- KNaMgF4 (I4mm), -3.6% biaxial strain in the (001) plane: PBE+rVV10L computed band gap E_g 6.3 eV
- rhombohedral Al4 C2 Ge1 (R3m): DFT-LDA volumetric mass density 3.444 g/cm^3, avg. NN distance r_NN 2.106 Å, length of lattice vector a 3.188 Å, c-axis length 33.61 Å, average of the 4 shortest interatomic distances from the Ge site 2.890 Å
- rhombohedral As1 Ga1 In1 N1 (R3m): PBE+rVV10L density of states within about 0.2 eV of the Fermi energy 0.240 states/eV per atom, average Fermi velocity 8.533 10⁵ m/s
- scheelite lanthanum orthoniobate, +1% biaxial strain parallel to (001): DFT (PBE) strain component in the direction normal to (001) -0.882 %
- monoclinic C1 Hf2 N2 Zr1 (C2): SevenNet-0 (machine-learned potential) wavenumber of the lowest-lying optical phonon at the Brillouin zone centre (negative if imaginary) 92.42 cm⁻¹
- 15R-ZnS (R3m), -3.6% uniaxial strain along [11-20]: DFT (PBEsol) average lateral strain 1.058 %
- beta-Sn3N4 (P63/m), started as P63/m: r2SCAN meta-GGA length of lattice vector a 8.857 Å, c-axis length 3.439 Å, volumetric mass density 5.859 g/cm^3, avg. NN distance r_NN 2.032 Å, minimum nearest-neighbour distance for Sn 2.028 Å; vs expt.: Sn3N4 (γ, spinel, Fd-3m): density 7.42 g/cm³
- tetragonal lanthanum scandium aluminum oxide (La2ScAlO6) (P4/mcc): vdW-DF-cx (remark: doubtful: it includes the strain energy of another functional's geometry) ΔE vs. I4/m order 19.21 meV atom⁻¹
- indium(II) sulfide (InS), two-dimensional crystal, uniaxial strain of +3.2% in the sheet plane, transverse to the shortest primitive vector: DFT-LDA conduction band minimum below the vacuum level 4.8 eV
- Ga4SeS3 (P3m1), +1.5% biaxial strain in the (0001) plane: PBE+D3(BJ) conduction-band effective mass 0.17 m0
- tetragonal copper mercury bromide (Cu2HgBr4) (I-42m): DFT-LDA (remark: without LO-TO splitting) top zone-centre optical mode 186 cm⁻¹
- hexagonal silicon(IV) oxide (SiO2) (P6222), -1% uniaxial strain parallel to [11-20]: PET-OMAD-S (machine-learned potential) strain-induced change in total energy 0.510 meV atom⁻¹, uniaxial stress σ (positive in tension) -1.172 GPa
- monoclinic hafnium titanium vanadium oxide (HfTi2VO8) (Pm), +2.4% uniaxial strain parallel to [100]: PET-OMat-S+D3(BJ) (machine-learned potential) volume per atom 11 Å3/atom
- zinc-blende mercury(II) sulfide: r2SCAN+rVV10 polycrystalline longitudinal elastic wave velocity v_l 3.249 km s⁻¹, isotropic aggregate V_S 1.332 km s⁻¹, θ_D from elastic constants 151.9 K; vs expt.: HgS (cinnabar, P3121): longitudinal speed of sound 2.4 km/s, transverse speed of sound 1.27 km/s; HgS (phase not stated): Debye temperature 152 K (calorimetric, extrapolated to 0 K)
- L12 Pd3Fe (Pm-3m): DFT (PBEsol) θ_D from elastic constants 369.2 K
- rhombohedral indium gallium aluminum nitride (InGaAl3N5) (R3m): DFT (PBE) computed band gap E_g 1.2 eV
- rhombohedral scandium indium aluminum oxide (ScInAl2O6) (R3), -1% biaxial strain parallel to (11-20): MACE-MPA-0 (machine-learned potential) wavenumber of the lowest-lying optical phonon at the Brillouin zone centre (negative if imaginary) 165.9 cm⁻¹
- monoclinic tantalum tungsten molybdenum sulfide (Ta2WMoS8) (Cm): rev-vdW-DF2 (remark: doubtful: it includes the strain energy of another functional's geometry) formation energy -1.2 eV per atom
- rhombohedral lutetium titanium oxide (Lu4Ti3O12) (R-3), 8 GPa: rev-vdW-DF2 conduction-band effective mass 1.31 m0
- cubic bismuth iron oxide (BiFeO3) (Pm-3m): MACE-MPA-0 (machine-learned potential) volume per atom 12 Å3/atom; vs expt.: BiFeO3 (R3c): volume 12.40 Å³/atom (10 K, diffraction)
- alpha-Ga2O3 (R-3c), -0.8% biaxial strain in the (0001) plane: GFN1-xTB (tight binding) volume per atom 10 Å3/atom; vs expt.: unstrained Ga2O3 (C2/m): volume 10.44 Å³/atom (273 K, diffraction)
- tetragonal Pt-Fe-Co-Ni compound PtFeCo3Ni3 (P4mm): DFT (PBE) density of states within about 0.2 eV of the Fermi energy 0.986 states/eV per atom, degree of spin polarisation around E_F -60.77 %, maximum spin magnetic moment on a single atom 2.744 μB
- tetragonal zirconium(IV) oxide (ZrO2) (P42/nmc): PBE+SOC conduction-band effective mass 0.78 m0
- Ge3C5 (Cm): optB88-vdW formation energy 1.0 eV per atom